Computed values

CaCu5-type SrPt5 was studied in isotropic Eliashberg theory in PBEsol, where its superconducting temperature by isotropic Eliashberg theory equals 0.0 K.

Within isotropic Eliashberg theory in PBEsol, pyrite copper disulfide is found to have a superconducting temperature by isotropic Eliashberg theory of 1.4 K. In experiments on CuS2 (Pa-3), the superconducting temperature is 1.51 K (pyrite).

Li3In (Fm-3m) was studied in isotropic Eliashberg theory in PBEsol, where its superconducting temperature by isotropic Eliashberg theory equals 1.0 K.

orthorhombic SrNiSn2 (Cmcm) was studied in isotropic Eliashberg theory in PBEsol, where its superconducting temperature by isotropic Eliashberg theory equals 0.3 K.

CaScAl4 (R-3m) was studied in isotropic Eliashberg theory in PBEsol, where its superconducting temperature by isotropic Eliashberg theory equals 0.0 K.

Within isotropic Eliashberg theory in PBEsol, orthorhombic Zr2TiMoGe2 (Immm) is found to have a superconducting temperature by isotropic Eliashberg theory of 0.0 K.

Within isotropic Eliashberg theory in PBEsol, SrSn2 (Imma) is found to have a superconducting temperature by isotropic Eliashberg theory of 2.6 K.

cubic Nb6ZnTe (Pm-3) was studied in isotropic Eliashberg theory in r²SCAN, where its superconducting temperature by isotropic Eliashberg theory equals 11.4 K.

cubic copper cobalt sulfide (Fd-3m) was studied in isotropic Eliashberg theory in r²SCAN, where its superconducting temperature by isotropic Eliashberg theory equals 2.1 K. In the lab, CuCo2S4 (Fd-3m) shows a superconducting temperature of 4.2 K (by resistivity, susceptibility and heat capacity, on a polycrystal).

Within isotropic Eliashberg theory in PBEsol, cubic Li2CuGe (F-43m) is found to have a superconducting temperature by isotropic Eliashberg theory of 0.0 K.

trigonal Cu2SbS4 (P-3m1) was studied in isotropic Eliashberg theory in PBEsol, where its superconducting temperature by isotropic Eliashberg theory equals 1.1 K.

rhombohedral TiNbC2 (R-3m) was studied in isotropic Eliashberg theory in PBEsol, where its superconducting temperature by isotropic Eliashberg theory equals 3.0 K.

trigonal YZr2As3 (P-3m1) was studied in isotropic Eliashberg theory in PBEsol, where its superconducting temperature by isotropic Eliashberg theory equals 0.5 K.

Within isotropic Eliashberg theory in PBEsol, cubic Li2PtGe (F-43m) is found to have a superconducting temperature by isotropic Eliashberg theory of 1.3 K.

Within isotropic Eliashberg theory in PBEsol, rhombohedral Mo2NH (R-3m) is found to have a superconducting temperature by isotropic Eliashberg theory of 9.9 K.

Within isotropic Eliashberg theory in PBEsol, tetragonal La2Cu2Cd (P4/mbm) is found to have a superconducting temperature by isotropic Eliashberg theory of 2.3 K.